First-principles data

formula	symmetry	case	theory	remark	work function [eV]	measured
O₄RuW(010) slab	#65	13.7 Å film	PBEsol	-	5.3	-
CoNiSi₄(110) slab	#141	5.7 Å film	LDA	-	5.1	-
HfS₃SeSn	-	two-dimensional crystal	PBEsol	-	6.2	-
Nb(110) slab	#229	18.7 Å film	r2SCAN	-	4.6	work function = 4.63 eV ((110) face)
Si₂Zr(110) slab	#70	8.8 Å film	PBE	-	3.9	Si2Zr (Cmcm): work function = 4.1 eV
Zr4TaC5	I4/mmm	(110) surface, 6.9 Å film	PBEsol	-	3.8	-
FeSi-type RuSi(001) slab	-	4.7 Å film	r2SCAN	-	4.5	-
C54 Si₂Ti(001) slab	#70	8.6 Å film	PBE	-	3.7	Si2Ti (Fddd): work function = 4 eV (approximate mid-value of reported values)
O₂V(001) slab	#62	8.4 Å film	PBEsol	-	4.5	O2V (P21/c): work function = 4.81 eV
CoNiB2	Amm2	(010) surface, 5.7 Å film	PBE	-	4.8	-
SSeTi	#156	two-dimensional crystal, 1 layer	PBE+D3(BJ)	doubtful	5.5	-
AlCu	P4/mmm	(110) surface, 4.0 Å film	PBEsol	-	4.6	-
CuScSi	-	thin film exposing the (101̄0) face, about 11 Å thick (on the ordered crystal's own axes), with Mg for the outermost Sc	r2SCAN+D3(BJ)	-	4.0	-
HfRu₂Sc(110) slab	#123	4.6 Å film	PBE	-	4.1	-
hcp Cu(101̄1) slab	-	9.8 Å film	PBEsol	-	4.7	Cu (Fm-3m): work function = 4.65 eV (clean metal electrode)
AuBr	-	Te substituting for Br in a sheet, 25% Te	HSE06	doubtful: the k-mesh, or the interpolation on it, may be too coarse	5.7	-
Ta4InTe4Se4	F-43m	(001) surface, 16.8 Å film	PBE	-	4.6	-
α-Tl(112̄0) slab	-	6.9 Å film	PBE	-	3.7	Tl (P63/mmc): work function = 3.68 eV (photoelectric)
ZnPt	-	(001) film, about 7 Å thick, with Hg for the outermost Pt	r2SCAN	-	4.4	-
Bi₂SeTe₂	-	neutral antisite bismuth on the tellurium sublattice in a sheet, 35-atom cell	PBE	doubtful	5.4	-
C₂GeSi₃(010) slab	#9	5.0 Å film	rSCAN	-	5.3	-
hcp Cd(0001) slab	#194	16.9 Å film	PBEsol+SOC	-	4.0	Cd (hexagonal close-packed, P63/mmc): work function = 4.07 eV (photoelectric)
hexagonal close-packed Rh(0001) slab	-	8.7 Å film	LDA	-	5.5	Rh (phase not stated): work function = 4.8 eV (polycrystal, from Richardson plot, thermionic emission)
SSb₂Te₂	#160	two-dimensional crystal, 3 layers	PBE+D3(BJ)	doubtful	3.9	SSb2Te2 (R-3m): work function = 5 eV (single crystal, (0001) face, two-photon photoemission)